Computed values

[DFT (r2SCAN)] AuHfSc2 (P4/mmm, tetragonal): formation energy = -0.41 eV/atom
[SCAN+rVV10] Hf2InC (R-3m): formation energy = -0.83 eV/atom
[r2SCAN+SOC] Al4As2NP (R3m, rhombohedral): formation energy = -0.59 eV/atom
[vdW-DF] Au2MgTi (P63/mmc, hexagonal) (remark: doubtful: it includes the strain energy of another functional's geometry): formation energy = -0.33 eV/atom
[DFT (LDA)] C2NbTi (P-6m2, hexagonal): formation energy = -0.55 eV/atom
[vdW-DF-cx] Al2Cu3IrTa2 (P4mm, tetragonal) (remark: doubtful: it includes the strain energy of another functional's geometry): formation energy = -0.29 eV/atom
[r2SCAN+D3(BJ)] Hg4MgS5 (I-4m2, tetragonal): formation energy = -0.55 eV/atom
[r2SCAN+SOC] AlGaS8W2 (Cm, monoclinic): formation energy = -0.69 eV/atom
[rVV10] InSiTe3 (R-3, rhombohedral): formation energy = -0.18 eV/atom
[DFT (PBEsol)] LaS2Sc (R3m, rhombohedral): formation energy = -2.06 eV/atom
[DFT (LDA)] AlGa3O10Sr4 (Fmm2, orthorhombic) (remark: doubtful: it includes the strain energy of another functional's geometry): formation energy = -2.77 eV/atom
[PET-OMAD-S (machine-learned potential)] Cu3Sc3Se8Si (P-4, tetragonal): formation energy = -0.83 eV/atom
[r2SCAN+rVV10] Sn7Ge6Pb3 (Pm): formation energy = 0.11 eV/atom
[SOGGA] AlPtZr (P-62m, hexagonal): formation energy = -1.04 eV/atom
[RPA@r2SCAN] CaF6Ge (R-3, rhombohedral): formation energy = -3.23 eV/atom
[DFT (r2SCAN)] AuLaSi (Pmma, orthorhombic): formation energy = -0.83 eV/atom
[hybrid DFT (HSE06)] Cu2GaTe4Y (P2/m, monoclinic): formation energy = -0.62 eV/atom
[hybrid DFT (HSE06)] BaRu2C2 (I4/mmm): formation energy = 0.04 eV/atom
[DFT (PBEsol)] Ti3Cu2 (I4/mmm): formation energy = -0.09 eV/atom
[hybrid DFT (HSE06)] Hf6SSe5 (P-62m, hexagonal): formation energy = -1.26 eV/atom
[DFT (r2SCAN)] Ba2PdGe (Amm2): formation energy = -0.66 eV/atom
[hybrid DFT (HSE06)] Au2NiSc3 (P4/mmm, tetragonal) (remark: doubtful: it includes the strain energy of another functional's geometry): formation energy = -0.71 eV/atom
[MACE-MPA-0+D3(BJ) (machine-learned potential)] titanite-type CaO5Si2 (C2/c, monoclinic): formation energy = -3.13 eV/atom [experimental value: CaO5Si2 (P-1): formation enthalpy -2483 kJ/mol (by high-temperature oxide melt calorimetry)]
[DFT (LDA)] HfZr2Zn3 (P4/mmm): formation energy = -0.29 eV/atom